DFT results

Within DFT (PBEsol), Co$_2$Ir in #164 (at 20 gigapascals) (remark: not the ground state) is found to have a volume per atom of 11.2 Å3/atom.

Within DFT (PBEsol), NbNaS$_2$ in #194 (biaxial ε$_∥$ = -3%, (10-10) plane) is found to have a volume per atom of 16.9 Å3/atom. In the lab, unstrained NbNaS2 (P63/mmc) shows a volume of 17.81 Å³/atom (diffraction).

Within DFT (PBE), rock-salt InSb in Fm-3m (-0.5% uniaxial strain along [111]) (remark: doubtful: the k-mesh, or the interpolation on it, may be too coarse) is found to have a DOS within ~0.2 eV of E$_F$ of 0.619 states/eV per atom and an average Fermi velocity of 9.999 10⁵ m/s.

Within PET-OMAD-S (machine-learned potential), TaSi$_3$C$_4$ in #156 is found to have a K$_0$ of 210 GPa.

wurtzite GaSb in #186 was studied in PET-OMAD-S (machine-learned potential), where its arithmetic mean of the Voigt and Reuss shear moduli equals 26.39 GPa, its Hill Young's modulus E$_H$ equals 66.85 GPa, its c$_{11}$ equals 85.10 GPa, its c$_{12}$ equals 34.03 GPa, its c$_{13}$ equals 22.76 GPa and its c$_{33}$ equals 99.85 GPa. As measured, GaSb (zincblende, F-43m) has a shear modulus of 35.4 GPa (isotropic polycrystal average) and a Young's modulus of 88 GPa (isotropic polycrystal average).

Within r2SCAN meta-GGA, CuAu-ordered GaAlN2 in P-4m2 is found to have a relative total energy (R3m phase taken as zero) of -4.19 meV/atom.

tetragonal BaTiO3 in P4mm (-1% biaxial strain in the (100) plane) was studied in GW (G0W0@PBE), where its calculated electronic band gap equals 3.35 eV. When BaTiO3 (P4mm) is measured, the band gap is 3.2 eV (undoped).

Within SCAN, In$_2$Mn$_3$Re$_3$C$_2$ in #115 ((001) in-plane biaxial strain of -4.5%, no out-of-plane cell relaxation) (remark: not the ground state) is found to have a calculated electronic band gap of 0.00 eV.